Simulation summary

Within DFT (LDA), orthorhombic Co₅Ge₃ (space group Cmmm) (remark: doubtful: it includes the strain energy of another functional's geometry) is found to have a ΔEf of -0.22 eV/atom.
tetragonal CrCuGa₂Ir₂Mn₂ (space group P4̄m2) was studied in MACE-MPA-0 (machine-learned potential), where its average volume per atom equals 13.8 Å^3/atom.
Within PET-OMat-S (machine-learned potential), monoclinic AgGaMg₂SeTe₃ (space group Cc) is found to have a ΔEf of -0.62 eV/atom.
Within DFT-HSE06, orthorhombic Al₂BP₄Sc (space group Imm2) (remark: doubtful: it includes the strain energy of another functional's geometry) is found to have a ΔEf of -0.28 eV/atom.
hexagonal Te₂V (space group P6̄m2) (ferromagnetic) was studied in r²SCAN+rVV10, where its ΔEf equals -0.40 eV/atom.
Within evGW0@r²SCAN, rhombohedral BrClCsNaO₈ (space group R3m) is found to have a calculated Eg of 8.41 eV.
Within PET-OMat-S (machine-learned potential), Ag2HgPbS2Te2 (space group Aem2) is found to have a ΔEf of -0.10 eV/atom.
Within AM05, monoclinic Au₂ClI₅Na₄ (space group C2/m) is found to have an electron effective mass of 0.26 mₑ.
In the lab, Zr (Im-3m) shows a volume of 23.72 Å³/atom (diffraction). face-centered cubic Zr was studied in DFT-HSE06, where its average volume per atom equals 23.3 Å^3/atom.
hexagonal GeIrZn₂ (space group P6₃/mmc) was studied in MACE-MPA-0 (machine-learned potential), where its ΔEf equals -0.21 eV/atom.
Within DFT-HSE06, monoclinic CaO₆Sr₅ (space group C2/m) (-3% (010) biaxial strain) is found to have a calculated direct band gap of 4.806 eV, a strain energy of 20.51 meV atom⁻¹ and an average in-plane stress (σxx + σyy)/2 (tensile > 0) of -6.508 GPa.
orthorhombic AsCu₂K₄Sb (space group Amm2) (-3% strain applied along the [100] axis) was studied in DFT-PBEsol, where its electron effective mass equals 0.36 mₑ.